First-principles data

BeO in P42/mnm / LDA+U / volume: 7.0 Å³/atom; vs expt.: volume = 6.97 Å³/atom (diffraction)
YLuPBiO8 in I-4m2, tetragonal / TASK / mean electron mass: 0.80 m_e
Ca2SrN2 in P-3m1, trigonal / DFT-r2SCAN / energy of formation: -0.83 eV/atom
Fe5Hf in F-43m, cubic, +3.6% [110] uniaxial strain / DFT-PBEsol / net moment: 1.70 μB/atom
FeSi-type cobalt monosilicide / vdW-DF2 / lowest optical phonon at the zone centre (negative if imaginary): 144.9 cm⁻¹
RbAsH in P-1, triclinic / DFT-HSE06 / lattice constant a: 12.16 Å / lattice constant b: 5.432 Å / lattice constant c: 4.882 Å / density: 3.329 g/cm³ / mean distance to the nearest neighbour: 2.010 Å / mean distance from Rb to its 3 nearest neighbours: 2.959 Å
CrB-type calcium monosilicide in Cmcm, orthorhombic, -1% [100] uniaxial strain / DFT-r2SCAN (remark: without LO-TO splitting) / top optical phonon: 378 cm-1; vs expt.: CaSi (Cmcm): highest zone-centre phonon = 355.9 cm⁻¹ (film, micro-Raman at room temperature)
GaAl2CuLa in I4mm, tetragonal, ε_biax = -1.5% in the (001) plane / DFT (LDA) / density of states within about 0.2 eV of the Fermi level: 0.257 states/eV per atom / energy relative to the unstrained cell: 3.755 meV/atom / mean in-plane stress, positive in tension: -2.138 GPa
TiTa2N3 in P6_3/mmc, hexagonal / DFT-PBEsol / bulk modulus: 326 GPa
VO2 (vanadium dioxide) in Fm-3m, cubic, same cell size and shape as CrO2 / LDA+U / density of states within about 0.2 eV of the Fermi level: 0.574 states/eV per atom / mean Fermi velocity: 1.952 10⁵ m/s / spin polarisation near the Fermi level: 93.59 % / largest spin moment on one atom: 1.233 μB
Sn2AuZr in P4/mmm, tetragonal, same cell size and shape as ZrAuGe2 / DFT-HSE06 / density of states within about 0.2 eV of the Fermi level: 0.337 states/eV per atom
InAl2N3 in P3m1 / DFT-PBEsol (remark: without LO-TO splitting) / top optical phonon: 817 cm-1
Al2RuRh in Fm-3m, cubic, same cell size and shape as RhCoAl2 / DFT-r2SCAN / density of states within about 0.2 eV of the Fermi level: 0.233 states/eV per atom / mean Fermi velocity: 9.598 10⁵ m/s
CuPtBa2 in R3m, rhombohedral / DFT-HSE06 / density of states within about 0.2 eV of the Fermi level: 0.743 states/eV per atom / mean Fermi velocity: 3.954 10⁵ m/s
AlFe2La2SiC in Cm, monoclinic / PET-OMat-S (machine-learned potential) / shear modulus (Hill average): 42.82 GPa / Young's modulus (Hill average): 108.6 GPa / highest zone-centre vibration of the computed cell: 809.4 cm⁻¹ / energy of mixing from La2Fe2Al2C and La2Fe2Si2C in the C2/m structure: -2.900 meV/atom / Poisson's ratio (Hill average): 0.268 / longitudinal speed of sound in a polycrystal: 4.787 km/s
VB2 (vanadium diboride) in R-3m, rhombohedral / rSCAN / density of states within about 0.2 eV of the Fermi level: 0.186 states/eV per atom